| formula | space group | case | experiment | functional | remark | result |
|---|---|---|---|---|---|---|
| Mn2Ti2Sb2O11 | C2/m | - | - | PBE+U | - | maximum atom-resolved spin moment 3.040 μ_B |
| Ba2TiRuO6 | P4/mmm | under biaxial strain of +1.5% in the (100) plane | - | rSCAN | doubtful | maximum atom-resolved spin moment 1.423 μ_B |
| Fe3Al4Sn6 | P63/mmc | - | - | DFT-PBE | - | maximum atom-resolved spin moment 1.260 μ_B |
| LiCu2F5 | Cmcm | +2.4% uniaxial strain along [001] | - | hybrid DFT (HSE06) | - | maximum atom-resolved spin moment 0.837 μ_B |
| Zn2Cr2Ta2O9 | C2 | - | - | PBE+U | - | maximum atom-resolved spin moment 3.730 μ_B |
| CdMn2ZnSe4 | Pm | under biaxial strain of +1.5% in the (100) plane | - | DFT-PBE | - | maximum atom-resolved spin moment 4.112 μ_B; energy difference ΔE with respect to the unstrained lattice 2.998 meV atom⁻¹; average of the two in-plane principal stresses (tension taken as positive) 1.292 GPa |
| Sr2Mn2O5 | Pbam | in the ferromagnetic phase | Sr2Mn2O5 (Pbam): ordered moment 3.44 μB (for Mn, at 20 K, by neutron diffraction, on a powder) | DFT (r2SCAN) | - | maximum atom-resolved spin moment 3.623 μ_B |
| LiFeSb2O7 | C2 | - | - | DFT (r2SCAN) | - | maximum atom-resolved spin moment 4.130 μ_B |
| BaFeMn2O6 | C2/m | - | - | DFT (r2SCAN) | - | maximum atom-resolved spin moment 4.110 μ_B |
| MoO2 | Fm-3m | - | - | SCAN | - | maximum atom-resolved spin moment 1.813 μ_B |
| VSnHfSe6 | P3m1 | - | - | hybrid DFT (HSE06) | - | maximum atom-resolved spin moment 1.458 μ_B |
| TaTiV2O8 | Cm | -3% (001) biaxial strain, out-of-plane dimension fixed | - | r2SCAN+D3(BJ) | - | maximum atom-resolved spin moment 1.065 μ_B |